Computed values

[PBE+D3] zinc telluride: volume = 28.9 Å³/atom [measured: volume = 28.08 Å³/atom (diffraction)]
[GW (G0W0 from PBE)] c-boron nitride, +3% uniaxial strain along [110], other dimensions held: calculated band gap = 5.69 eV [measured: unstrained BN (cubic, F-43m): band gap = 6.17 eV (single crystal, indirect, estimated from luminescence, cathodoluminescence)]
[GW (G0W0 from PBEsol)] zinc-blende BP (space group F-43m): calculated band gap = 1.90 eV [measured: band gap = 2.0 eV (zinc blende)]
[DFT (PBEsol)] perovskite potassium zinc fluoride (space group Pm-3m), at 12 GPa: lowest optical phonon at the zone centre (negative if imaginary) = 145.7 cm⁻¹
[WC] In3Rh (space group Pm-3m): mean Fermi velocity = 4.933 10⁵ m/s
[GW (G0W0 from PBE)] aluminum hydride (space group R-3c), at 15 GPa: calculated smallest direct gap = 5.383 eV [measured: AlH3 (R-3c) at ambient pressure: optical gap = 3.72 eV (powder, UV-vis diffuse reflectance absorption edge)]
[DFT (PBEsol)] MoWBSi (space group P3m1): volume = 12.8 Å³/atom
[DFT-LDA] VWSi (space group F-43m): density of states within about 0.2 eV of the Fermi level = 0.897 states/eV per atom, mean Fermi velocity = 2.928 10⁵ m/s, spin polarisation near the Fermi level = 2.45 %, largest spin moment on one atom = 0.783 μB